Compound  Space group  System  Theory  Remark  Result  measured
hexagonal HfK2H6  P-62m, #189  -  N12-SX  -  calculated band gap 4.99 eV  -
tetragonal Al2Ga2InP5  I-4m2, #119  -  BLYP+D3(BJ)  doubtful: it includes the strain energy of another functional's geometry  formation enthalpy -0.52 eV/atom  -
tetragonal GaZn2PN4  I-4, #82  -  PET-OMAD-S (machine-learned potential)  without LO-TO splitting  highest-frequency Γ mode without LO–TO splitting 858 cm^-1  -
Mg2C3  Pnnm  -3.6% biaxial strain in the (001) plane, other dimensions held  DFT (LDA)  -  static εr 9.7  -
orthorhombic Ga5Sb3Te3  Pmm2, #25  -  DFT-PBEsol  -  frequency of the lowest Γ-point optical mode (negative values denote imaginary frequencies) 27.79 cm^-1  -
GeSiC2  P-6m2  -0.5% uniaxial strain along [11-20]  rev-vdW-DF2  -  frequency of the lowest Γ-point optical mode (negative values denote imaginary frequencies) 43.40 cm^-1  -
orthorhombic ordered Mg0.4Zn0.6O  Imm2, #44  -  DFT-PBEsol  -  hole eff. mass (directional harmonic avg.) 1.207 m0; isotropic shear modulus μ (Hill approximation) 41.72 GPa; aggregate Young's modulus Y (VRH) 113.4 GPa; Poisson's ratio (Hill) 0.359; polycrystalline P-wave velocity 6.442 km/s; transverse wave speed cT in a polycrystalline solid 3.024 km/s  -
tetragonal Cu2AuPSe4  I-42m, #121  -  r2SCANh  -  volume per atom 21.5 A^3/atom  -
cubic YLiTl2I6  Fm-3m, #225  -  DFT (LDA)  without LO-TO splitting  highest-frequency Γ mode without LO–TO splitting 268 cm^-1  -
Au2Tl2I3Br5  P1  -1.5% biaxial strain in the (001) plane  r2SCAN+rVV10  -  frequency of the lowest Γ-point optical mode (negative values denote imaginary frequencies) 23.47 cm^-1  -
hexagonal GaPtV  P63/mmc, #194  -  DFT-HSE06  not the ground state; doubtful  calculated band gap 0.00 eV  -
trigonal ordered GaAs0.5Sb0.5  P3m1, #156  +2.4% uniaxial strain along [11-20]  DFT-r2SCAN  -  strain energy 4.062 meV/atom; uniaxial stress σ (positive in tension) 2.152 GPa  -
Pb2Sn2CdTe5  P3m1  -  SevenNet-l3i5 (machine-learned potential)  -  isotropic shear modulus μ (Hill approximation) 12.01 GPa; aggregate Young's modulus Y (VRH) 32.20 GPa; Poisson's ratio (Hill) 0.340; polycrystalline P-wave velocity 2.735 km/s; transverse wave speed cT in a polycrystalline solid 1.345 km/s; Debye characteristic temperature from elastic data 137.4 K  -
cubic In2Pt  Fm-3m, #225  +2.4% biaxial strain in the (111) plane  PET-OMAD-S (machine-learned potential)  -  frequency of the lowest Γ-point optical mode (negative values denote imaginary frequencies) 124.7 cm^-1  -
Zn2Si2P3Sb  C2  -  DFT-r2SCAN  -  formation enthalpy -0.26 eV/atom  -
orthorhombic Al2ZnAu5  Cmmm, #65  -  DFT-PBEsol  -  calculated band gap 0.00 eV  -
tetragonal Hf2Si3C5  I-4m2, #119  -  DFT-PBEsol  without LO-TO splitting  highest-frequency Γ mode without LO–TO splitting 798 cm^-1  -
tetragonal calcium hydride (CaH2)  P42/mnm, #136  -  SCAN+rVV10  -  E − E(Pnma) 136.6 meV/atom  -
cubic TiWV2  Fm-3m, #225  at 3 GPa  DFT-r2SCAN  without LO-TO splitting  highest-frequency Γ mode without LO–TO splitting 262 cm^-1  -
CaAuSb  P63mc  -  GAM  doubtful: this method may have relaxed the cell to another structure than the given one  volume per atom 27.3 A^3/atom  CaAuSb (P63/mmc): volume 23.85 Å³/atom (diffraction)
monoclinic GaIn3Te2SeS  Cm, #8  -  r2SCAN+D3(BJ)  -  formation enthalpy -0.54 eV/atom  -
hexagonal SnYCu  P63mc, #186  -  AM05  -  DOS near EF (about ±0.2 eV) 0.171 states/eV per atom  -
cubic CuLa2Si  Fm-3m, #225  -  r2SCAN+D3(BJ)  -  DOS near EF (about ±0.2 eV) 0.843 states/eV per atom; mean magnitude of the group velocity on the Fermi surface 2.740 10⁵ m/s  -
rhombohedral NiSr2Ge  R3m, #160  -  DFT-HSE06  doubtful: it includes the strain energy of another functional's geometry  formation enthalpy -0.39 eV/atom  -